Simulation summary

Q: What does HSE06 give for CuAgP2Se2 [Pmc21, orthorhombic]?
A: The calculated band gap is 0.0 eV.

Task: estimate the HSE06 result for the (010) ScGaN2 surface [C2/m, monoclinic] (7.7 Å slab) (remark: doubtful: the cell's symmetry or starting geometry may have kept it from a lower structure).
Answer: calculated band gap 1.4 eV

Q: What does WC give for Sr4Pt2Cd6Al5Ga3 [Fmm2, orthorhombic]?
A: The density of states within about 0.4 eV of the Fermi level is 0.441 states/eV per atom.

Task: estimate the PBEsol+DMFT result for full-Heusler Co2MnGa.
Answer: largest lasting moment of a d shell in the paramagnet 3.294 μB and largest instantaneous moment of a d shell 3.506 μB

Q: What does PET-MAD-S 1.6+D3(BJ) (machine-learned potential) give for Ca2BiF [P21/c, monoclinic]?
A: The volume is 26 Å³/atom.

Task: estimate the r2SCAN result for the (100) surface of Ta2AlO6 [P42/mnm] (9.3 Å film).
Answer: mean distance to the nearest neighbour 1.877 Å, distance between the film's outermost nuclei 8.983 Å and shortest distance between two atoms 1.790 Å

Task: estimate the SevenNet-0 (machine-learned potential) result for Mg substituting for Bi in BiGaO3 [Pmc21] (1 in 6) (remark: doubtful: it relaxed to a cell whose proportions differ from the given one's by over 8%).
Answer: substitution energy -2.0 eV

Q: What does r2SCAN give for IrRuRh3Pt2 [Cm]?
A: The energy of formation is 0.0 eV/atom.

Task: estimate the HSE06 result for the (001) Pb2SnS3 surface [Pmmn, orthorhombic] (11.8 Å slab).
Answer: electron affinity 3.0 eV

Q: What does r2SCAN+rVV10 give for Fe_Mn in Cd2MnHgTe4 [Pmm2, orthorhombic] (1-in-4 replacement)?
A: The net spin moment of the cell is 1 μB and the largest spin moment on one atom is 4.472 μB.

Q: What does PET-OMat-S (machine-learned potential) give for La3Ni2N3SbP [Cmcm]?
A: The volume is 17 Å³/atom.

Task: estimate the HSE06 result for the (010) surface of La3Ag3In [P-1] (11.2 Å film) (remark: doubtful: it includes the strain energy of another functional's geometry).
Answer: surface energy 0.7 J/m2

Task: estimate the TM result for Au_Mg in dimagnesium plumbide (Mg2Pb) [Fm-3m, cubic] (1-in-16 replacement).
Answer: density of states within about 0.4 eV of the Fermi level 0.191 states/eV per atom

Task: estimate the HSE06 result for W_Ru^0 (next to 2 Mo, 8 Ru and 2 W) in WMo3Ru12 [P-6m2, hexagonal] (48-atom simulation cell, with respect to the elemental phases) (remark: doubtful: it includes the strain energy of another functional's geometry).
Answer: defect formation energy 0.4 eV

As measured, PbSe (Fm-3m) has a volume of 28.67 Å³/atom (298 K, diffraction).
Task: estimate the PBEsol result for PbSe [Cmcm].
Answer: volume 29 Å³/atom

Q: What does BLYP give for a neutral In vacancy (next to 3 Ag, 3 Au and 6 In) in Au5Ag4In3 [Cm] (36-atom cell) (remark: doubtful: a label or description may not fit the structure that was computed)?
A: The density of states within about 0.4 eV of the Fermi level is 0.278 states/eV per atom.

Q: What does PET-OMAD-S (machine-learned potential) give for BaPdSiGe2 [Fmm2]?
A: The volume is 21 Å³/atom.

Q: What does PBEsol+DMFT give for the (11-20) surface of Ti2V2C3N [R-3m] (5.9 Å film)?
A: The largest lasting moment of a d shell in the paramagnet is 0.188 μB, the largest instantaneous moment of a d shell is 1.753 μB and the mass enhancement of the quasiparticles is 1.203.

Q: What does HSE06 give for Ru substituting for Ir in Ir2CuZn5 [I4/mmm] (1 in 8)?
A: The substitution energy is 0.3 eV.

When Cs2SnBr4I2 (alloy, Fm-3m) is measured, the optical gap is 1.63 eV (film, UV-vis-NIR absorption edge).
Task: estimate the LDA result for the (101) surface of Cs2SnBr4I2 [I4/mmm] (12.8 Å film).
Answer: calculated band gap 1.1 eV

Q: What does r2SCAN give for the (001) YRu4P2 surface [P42/mnm, tetragonal] (7.5 Å slab)?
A: The surface energy is 2.3 J/m2.

Task: estimate the optB88-vdW result for Co15PdMn8Ga8 [F-43m, cubic].
Answer: density of states within about 0.4 eV of the Fermi level 0.618 states/eV per atom, spin polarisation near the Fermi level 61.30 % and largest spin moment on one atom 2.758 μB

Task: estimate the PBEsol result for a (100) surface slab of TaNb2W2Mo (approximately 10 Å thick, indexed in the ordered unit cell, with Co on the outermost Mo sites).
Answer: mean distance to the nearest neighbour 2.642 Å, height between the outermost atoms 7.852 Å and distance from a replaced site to the nearest atom of the rest of the film 2.497 Å

Task: estimate the r2SCAN result for V_Hf^0 (14-fold site) in Hf4FeZn3 [P4/mmm, tetragonal] (32-atom host supercell) (remark: doubtful).
Answer: net spin moment of the cell 2.461 μB

Q: What does r2SCAN give for Cu_i^0 in InGa6Sb7 [R3m, rhombohedral] (42-atom host supercell)?
A: The largest shift of a host atom is 0.100 Å.

Task: estimate the r2SCAN result for the (100) FeSb2O6 surface [P42/mnm, tetragonal] (7.0 Å slab) (remark: doubtful).
Answer: spin polarisation near the Fermi level -54.82 %

Q: What does LDA give for the (10-11) Co4Pd surface [P-3m1, trigonal] (8.8 Å slab) (remark: doubtful: it includes the strain energy of another functional's geometry)?
A: The surface energy is 2.9 J/m2.

Q: What does r2SCAN give for Se_Te in Ca3NTe [R-3m, rhombohedral] (1-in-7 replacement)?
A: The density of states within about 0.4 eV of the Fermi level is 0.359 states/eV per atom.

Task: estimate the r2SCAN result for BaPd2SnSb [P21/m, monoclinic].
Answer: volume 24 Å³/atom

Task: estimate the PBEsol result for a (111) surface slab of PrSn3 (thickness: approx. 8 Å).
Answer: spin polarisation near the Fermi level 73.92 % and largest spin moment on one atom 2.152 μB

Q: What does HISS give for the (110) facet of ruthenium monohydride (RuH) [Fm-3m, cubic] (5.6 Å slab)?
A: The calculated band gap is 0.0 eV.

Task: estimate the r2SCAN+rVV10 result for an isolated sheet of As2OS2 [P1, triclinic] (1L).
Answer: cleavage energy 0.3 J/m2